According to DFT (PBE), a (111)-cut slab of NbCd3 (ca. 12 Å thick, outermost cadmium exchanged for lead) has a theoretical energy gap of 0.00 eV.

At the DFT (PBE) level, Si3C [P-4m2] shows an electronic DOS in a window of about ±0.4 eV centered on the Fermi energy of 0.122 states/eV per atom.

According to PET-OMAD-S (machine-learned potential), BiNbTe4 [Pmn21] has a Voigt–Reuss–Hill shear modulus of 15.90 GPa and a Hill-averaged Young's modulus of 40.50 GPa.

At the SevenNet-l3i5 (machine-learned potential) level, FeCoSi4 [R-3m, #166] shows a min. optical phonon freq. at Γ (imag. as negative) of 88.84 cm⁻¹.

According to DFT (PBEsol), InGaN2 [Pmn21, #31] has a volume of 13.3 Å³ per atom.

At the DFT (PBE) level, the (110) surface of zinc-blende GaP [F-43m] (9.7 Å film) shows an ionization energy of 5.33 eV. When it is measured, the ionisation energy is 6.01 eV ((110) face).

At the WC level, the (010) surface of WVO4 [Cmmm] (10.3 Å film) shows a work function φ of 5.00 eV.

According to DFT (PBEsol), ZrSnSi2O8 [P1, #1] (remark: doubtful: it includes the strain energy of another functional's geometry) has an alloy formation enthalpy from the P21 parent compounds SnSiO4 and ZrSiO4 of 37.13 meV atom⁻¹.

At the DFT (PBEsol) level, a (11-20) slab of AlB2-type YB2 (11.5 Å thick) shows a surface energy γ of 2.27 J/m2.

At the WC level, a (100) slab of NbMo [Cmmm, #65] (8.1 Å thick) (remark: doubtful: it includes the strain energy of another functional's geometry) shows a surface energy γ of 3.23 J/m2.

At the DFT (PBEsol) level, a (100) slab of VReSi4 [C2/m, #12] (15.3 Å thick) shows a mean NN distance of 2.511 Å, a geometric slab thickness excluding atomic radii of 14.00 Å and a shortest interatomic distance of 2.490 Å.

At the PBE+D3(BJ) level, YBiTe3 [R3m, #160] shows a cell length a of 4.323 Å, a cell length c of 30.73 Å, a ρ_calc of 6.817 g/cc, a mean NN distance of 3.036 Å and a mean interlayer distance of 10.24 Å. In the lab, YBiTe3 (Bi2Te2S type, R-3m) shows a density of 6.78 g/cm³ (directly measured density).

At the DFT (PBEsol) level, a (10-10) slab of NiAs-type IrSn (10.4 Å thick) shows an electronic DOS in a window of about ±0.2 eV centered on the Fermi energy of 0.469 states/eV per atom.

According to r2SCAN+rVV10, a Sn dopant on an Al site (next to 1 Ga and 3 Se) in a sheet of Al2InGaTeSe3 (1-in-8 replacement) (remark: doubtful) has a work function φ of 4.60 eV.

According to HSE06@PBE, a 2D sheet of WMoS2Te2 [Cm, #8] (3-layer slab) has a theoretical Eg^dir of 1.581 eV.

According to rev-vdW-DF2, 3R graphite (C) has a volume of 8.7 Å³ per atom. Measurements on it find a volume of 8.74 Å³/atom (diffraction).

According to DFT (r2SCAN), a (111) slab of alpha-Cr (11.4 Å thick) has a mean NN distance of 2.324 Å, a geometric slab thickness excluding atomic radii of 10.12 Å and a shortest interatomic distance of 2.185 Å.

At the optB88-vdW level, a 2D sheet of Ga2TeSe [P63mc, #186] (3-layer slab) shows a theoretical energy gap of 0.57 eV. In the lab, GaTe0.5Se0.5 (alloy, monoclinic, C2/m) shows a band gap of 1.8 eV (nanostructure, photoluminescence).

According to DFT (PBE), Sb substituting for Ge in PbGe [F-43m] (1 in 16) has a cell length a of 6.487 Å, an average distance from the dopant site to its 4 nearest neighbors of 2.988 Å and a volume change per atom of 1.768 %.

According to DFT (r2SCAN), a 2D sheet of Sn2SSe3 [Pc, #7] (1L) (remark: doubtful: it includes the strain energy of another functional's geometry) has a formation energy from the elements of -0.43 eV/atom.

According to PBE+D3(BJ), a (11-20) slab of Ga2NP [P3m1, #156] (5.3 Å thick) has an ionization energy of 5.40 eV.

At the DFT (PBE) level, AlGaN2 [R-3m, #166] (remark: doubtful) shows a hole conductivity effective mass (directional harmonic mean) of 0.900 m_e.

At the hybrid DFT (HSE06) level, a (010) slab of orthorhombic SnS [Pnma, #62] (4.0 Å thick) shows an ionization energy of 5.48 eV. Experimentally, SnS (Pnma) has an ionisation energy of 4.71 eV (single crystal, 300 K, XPS).

At the PET-MAD-S 1.6 (machine-learned potential) level, Ta3W3C5 [Cm, #8] shows an elastic Debye temperature θD of 461.1 K.